formula & symmetry & case & experiment & theory & remark & result \\
\hline
Sn₂Se₃ & No. 164 & - & - & rVV10 & - & electronic density of states near the Fermi level (within about 0.2 eV) 0.464 states/eV per atom \\
NbZrS₃Te & No. 156 & - & - & rVV10 & without LO-TO splitting & highest-frequency Γ mode without LO–TO splitting 338 1/cm \\
HgWO4 & I41/a & - & - & HSE & - & calculated E_g 3.5 eV \\
orthorhombic OsB₂ & - & at 3 GPa & OsB2 (orthorhombic, Pmmn) at ambient pressure: electron–phonon coupling constant = 0.41 (ceramic, by McMillan's formula, heat capacity and Tc) & r²SCAN & - & electron-phonon coupling constant λ 0.479; average distance an electron travels between collisions at 300 K 7.012 nm \\
K4Na2PAs & P-6m2 & on the lattice of K4Na2PSb & - & HSE & without LO-TO splitting & highest-frequency Γ mode without LO–TO splitting 157 1/cm \\
TiTe & No. 62 & - & - & GGA-PBEsol & - & enthalpy of formation -0.7 eV atom⁻¹ \\
TiAl & No. 194 & - & TiAl (γ, P4/mmm): Poisson's ratio = 0.238 & r²SCAN & - & c13 76.57 GPa; c33 238.8 GPa; c44 87.45 GPa; Poisson's ratio (Hill) 0.301; aggregate compressional wave velocity V_P 6.985 km s⁻¹; polycrystalline shear wave velocity 3.729 km s⁻¹ \\
α-WO₃ & No. 129 & -2.4% biaxial strain in the (100) plane & unstrained WO3 (P4/nmm): volume = 13.83 Å³/atom (diffraction) & GGA-PBEsol & - & average volume per atom 14 Å3/atom \\